{"compound": "CsGaC2S6", "space_group": "R-3", "method": "PET-OMat-S (machine-learned potential)", "remark": "without LO-TO splitting", "highest zone-center phonon [cm-1]": 856}
{"compound": "CaAuAl", "space_group": "P-62m", "method": "OFR2", "formation energy [eV/atom]": -0.7}
{"compound": "Al2BP3", "space_group": "Imm2", "system": "+0.75% biaxial strain in the (001) plane", "method": "r2SCAN", "computed smallest direct gap [eV]": 1.513}
{"compound": "Hf2ZrTi3N6", "space_group": "C2/m, monoclinic", "system": "pressurized to 12 GPa", "method": "PBEsol+DMFT", "largest lasting moment of a d shell in the paramagnet [μB]": 0.107, "largest instantaneous moment of a d shell [μB]": 1.433, "mass enhancement of the quasiparticles": 1.135}
{"compound": "CdNbPt2", "space_group": "P4/mmm, tetragonal", "method": "LDA", "density of states within about 0.2 eV of the Fermi level [states/eV per atom]": 0.393, "shear modulus (Hill average) [GPa]": 87.58, "Young's modulus (Hill average) [GPa]": 231.1, "elastic constant C11 [GPa]": 363.2, "elastic constant C12 [GPa]": 111.8, "elastic constant C13 [GPa]": 165.2}
{"compound": "BaAg2Sn2", "space_group": "I4/mmm, tetragonal", "system": "biaxial ε_∥ = -0.75%, (100) plane", "method": "HSE06", "lowest optical phonon at the zone centre (negative if imaginary) [cm⁻¹]": 22.96}
{"compound": "TaIr5", "space_group": "Cmmm", "system": "+1.5% biaxial strain in the (001) plane, other dimensions held", "method": "SevenNet-0 (machine-learned potential)", "lowest optical phonon at the zone centre (negative if imaginary) [cm⁻¹]": -29.90}
{"compound": "Ti8PbGe3", "space_group": "Imm2, orthorhombic", "system": "pressurized to 2.5 GPa", "method": "r2SCAN", "lowest optical phonon at the zone centre (negative if imaginary) [cm⁻¹]": 97.08}
{"compound": "SrMo2Si2C", "space_group": "P4/mmm", "method": "r2SCAN", "density of states within about 0.2 eV of the Fermi level [states/eV per atom]": 0.431, "Drude plasma energy (mean over directions) [eV]": 3.626, "Drude plasma energy (in the basal plane) [eV]": 4.101, "Drude plasma energy (along c) [eV]": 2.410, "resistivity times mean free path, ρλ (mean over directions) [10⁻¹⁶ Ω m²]": 17.64, "resistivity times mean free path, ρλ (in the basal plane) [10⁻¹⁶ Ω m²]": 13.51}
{"compound": "Ti4GaSiC2", "space_group": "P-6m2, hexagonal", "method": "LDA", "volume [Å³/atom]": 13}
{"compound": "AgCd2AlSe4", "space_group": "I-42m, tetragonal", "method": "r2SCAN+D3(BJ)", "formation energy [eV/atom]": -0.7}
{"compound": "CdZnGeSe4", "space_group": "I-4, tetragonal", "method": "r2SCAN", "formation energy [eV/atom]": -0.6}
{"compound": "Fr2Li2Hg2TeSe3", "space_group": "C2, monoclinic", "method": "PBEsol", "computed band gap [eV]": 0.7}
{"compound": "SrCaCu2Ga2", "space_group": "P-3m1, trigonal", "method": "PBEsol", "remark": "without LO-TO splitting", "highest zone-center phonon [cm-1]": 209}
{"compound": "PtRhSi", "space_group": "F-43m, cubic", "method": "TM", "density of states within about 0.2 eV of the Fermi level [states/eV per atom]": 0.324, "mean Fermi velocity [10⁵ m/s]": 8.997}
{"compound": "HfNb", "space_group": "P21/m, monoclinic", "method": "r2SCAN", "mean distance from the Hf site to its 14 nearest neighbours [Å]": 3.177}
{"compound": "YZrPb", "space_group": "P4/nmm", "method": "HSE06", "formation energy [eV/atom]": -0.6}
{"compound": "Ga7PAs5Sb", "space_group": "R3m, rhombohedral", "method": "PBEsol", "remark": "without LO-TO splitting", "highest zone-center phonon [cm-1]": 345}
{"compound": "MgCd2O3", "space_group": "Cc, monoclinic", "method": "r2SCAN", "formation energy [eV/atom]": -1.7}
{"compound": "Mg2CdTeO6", "space_group": "R3", "method": "r2SCAN", "lowest optical phonon at the zone centre (negative if imaginary) [cm⁻¹]": 114.9, "mean electronic relative permittivity": 3.632, "long-wavelength refractive index (mean over directions)": 1.906, "birefringence (extraordinary less ordinary index)": -0.007}
{"compound": "Li3H3I2ClBr3", "space_group": "Cm, monoclinic", "system": "+1% (001) biaxial strain, out-of-plane dimension fixed", "method": "DD-r2SCANH+SOC", "computed band gap [eV]": 6.7}
{"compound": "KNiF2Cl2", "space_group": "P4/mmm, tetragonal", "method": "PET-OMat-S (machine-learned potential)", "shear modulus (Hill average) [GPa]": 22.01, "Young's modulus (Hill average) [GPa]": 56.01, "elastic constant C11 [GPa]": 87.38, "elastic constant C12 [GPa]": 15.75, "elastic constant C13 [GPa]": 22.77, "elastic constant C33 [GPa]": 72.12}
{"compound": "FeCoNi2", "space_group": "P4/mmm", "system": "+1% biaxial strain in the (001) plane", "method": "r2SCAN", "remark": "without LO-TO splitting", "highest zone-center phonon [cm-1]": 291}
{"compound": "Ba4O3", "space_group": "P-43m", "method": "BEEF-vdW", "volume [Å³/atom]": 33}
{"compound": "Sc2O2Se", "space_group": "P-3m1", "method": "r2SCAN", "formation energy [eV/atom]": -3.2}
{"compound": "Ga7As4Sb3", "space_group": "R3m, rhombohedral", "system": "pressurized to 2 GPa", "method": "PBEsol", "volume [Å³/atom]": 24}
{"compound": "NbTi2Ru", "space_group": "P4/mmm, tetragonal", "method": "PET-OMat-S (machine-learned potential)", "remark": "without LO-TO splitting", "highest zone-center phonon [cm-1]": 291}
{"compound": "Au2P2SeS3", "space_group": "P1, triclinic", "method": "r2SCAN+D3(BJ)", "volume [Å³/atom]": 22}
{"compound": "SrAu2P", "space_group": "I-4m2, tetragonal", "method": "HSE06", "density of states within about 0.2 eV of the Fermi level [states/eV per atom]": 0.409, "mean Fermi velocity [10⁵ m/s]": 4.662}
{"compound": "WNi2", "space_group": "Immm, orthorhombic", "system": "using the WPt2 cell parameters", "method": "r2SCAN", "density of states within about 0.2 eV of the Fermi level [states/eV per atom]": 0.771, "mean Fermi velocity [10⁵ m/s]": 3.550}
{"compound": "L10 FePt", "space_group": "P4/mmm", "system": "+2% uniaxial strain along [100]", "method": "HSE06", "lowest optical phonon at the zone centre (negative if imaginary) [cm⁻¹]": 161.4}
{"compound": "germanium telluride (GeTe)", "space_group": "Cmcm, orthorhombic", "measured": "GeTe (Fm-3m): volume 27.16 Å³/atom (diffraction)", "method": "r2SCAN+rVV10", "volume [Å³/atom]": 31}